First-principles data

Al6In2AsSb7 (P3m1), Ge_{In} (next to 3 As and 1 Sb), 1/6 substitution by M06-SX (remark: doubtful) → net spin magnetic moment per cell 0.500 μB, largest local magnetic moment (spin contribution) 0.048 μB
Ag2TeI6 (P-31m), nanosheet, 4 ML by HSE06+D3 → calculated VBM–CBM gap 2.19 eV
Sn2GeSi3N8 (R3m), Sb_{Sn} (4-fold site), 1/4 substitution by HSE06 (remark: doubtful: it includes the strain energy of another functional's geometry) → energy of substitution 2.59 eV
(10-10)-oriented Cu3Ti2Si surface (P63/mmc), 8.4 Å thin film by r2SCAN → work function 3.99 eV
ZnMg3O4 (Cm), Na_{Mg} (site 1 of 3), 1/12 substitution by LDA → calculated maximum gap around the Fermi energy 2.515 eV, calculated highest occupied to lowest unoccupied eigenvalue gap 0.000 eV
Si4TeS7 (P1) by rev-vdW-DF2 → calculated VBM–CBM gap 1.90 eV
Pd3ScCa2, (101) slab, ≈10-Å-thick layer with the outermost Ca substituted by Sr, indices in the ordered crystal's lattice basis by r2SCAN → average DOS within approximately ±0.2 eV of the Fermi level 0.582 states/eV per atom
Sc4NS (C2/m), B substituting for N, 1 in 6 by PBEsol → energy of substitution 3.29 eV
(010)-oriented Cd2Mg2S3Se surface (Cm), 8.2 Å thin film by sX-LDA → electron affinity 3.91 eV
Li2AgBiCl6 (R3), Si substituting for Bi, 1 in 4 by HISS (remark: doubtful) → calculated maximum gap around the Fermi energy 2.356 eV
(100)-oriented Zr2Hf2CN surface (Cmmm), 3.8 Å thin film by r²SCAN+SOC → work function 3.69 eV
Al3Ru2 (I4/mmm) by mBEEF → average DOS within approximately ±0.4 eV of the Fermi level 0.279 states/eV per atom
W5Ta4 (I4/mmm) by HSE06 → atomic volume 16.7 A^3/atom
Au2Sn2Sb (Cmc21), Cd substituting for Sn (next to 3 Au and 1 Sb), 1 in 12 by r2SCAN → average DOS within approximately ±0.4 eV of the Fermi level 0.362 states/eV per atom
Rh2NiAl (Fm-3m), (110) surface, 10.4 Å film by PBEsol → net magnetic moment μ 0.37 Bohr magnetons per atom
LiGaSe2 (I-42d) by MGGAC → calculated VBM–CBM gap 3.55 eV [measured: band gap = 3.4 eV (powder, optical band gap)]